Computed values

Crystal  Symmetry  System  Functional  Remark  Result  experimental value
ordered Cs2Te0.5Se2.5  #8  -  MACE-MPA-0 (machine-learned potential)  -  formation energy -0.9 eV per atom  -
Hf4SSe6Te  #6  Te_i^{0}, 24-atom cell  DFT-PBE  -  calculated gap between filled and empty levels 0.000 eV  -
Ta2NbSi9C12  #157  -  DFT (r2SCAN)  -  density of states within about 0.4 eV of the Fermi level 0.249 states/eV per atom  -
Ge5Si(100) surface  #119  4.0 Å film, hydrogen-capped  DFT-PBE  -  surface energy relative to the bulk and H2 molecules 0.293 J/m²  -
PtNiSi2(100) surface  #31  5.3 Å film  CHGNet 0.3.0 (machine-learned potential)  -  surface energy 1.0 J/m²  -
niobium pentoxide (Nb2O5)  #11  isolated sheet, 2 layers  PBE+D3(BJ)  -  ionization potential 9.3 eV  Nb2O5 (phase not stated): ionisation energy = 7.79 eV
WC-type tantalum nitride  -  V_N^{0}, 36-atom cell  DFT (r2SCAN)  -  mean outward shift of the defect site's first shell of neighbours 0.010 Å; largest shift of a host atom 0.014 Å  -
B1 cesium chloride(110) surface  -  4.9 Å film  r²SCAN+rVV10  -  electron affinity 0.7 eV  -
tistarite (titanium(III) oxide)  -  (0001) face, 7.0 Å film  DFT-PBE  -  density of states within about 0.2 eV of the Fermi level 1.255 states/eV per atom  -
Li2TaNbO6  R3  Mo substituting for Ta, 1 in 4  DFT (LDA)  doubtful: it includes the strain energy of another functional's geometry  substitution energy 3.7 eV  -
ScBiSSeTe  -  Se_S^{0} (next to 2 Bi and 4 Sc) in a sheet, 20-atom cell  DFT (LDA)  doubtful  electron affinity 5.2 eV  -
CsCl-type TiRu  -  Ti_Ru^{0}, 32-atom cell, Ru-rich  DFT-PBE  -  formation energy 3.3 eV  -
GaAlInP3  P3m1  (11-20) surface, 5.9 Å film  DFT-PBE  doubtful: it includes the strain energy of another functional's geometry  surface energy 0.7 J/m²  -
InAlO3  #155  -  PBE0  -  calculated band gap 4.7 eV  -
bismuth tellurochloride (BiTeCl)  #186  isolated sheet, 1 layer  HSE06@PBE  -  calculated smallest direct gap 2.485 eV  BiTeCl (P63mc): band gap = 0.77 eV (an absorption edge that doping may raise slightly, at 5 K, by infrared transmission, on thin flakes)
Pb2BiSbS6  C2/m  -  DFT-PBE  -  volume 27 Å³ per atom  -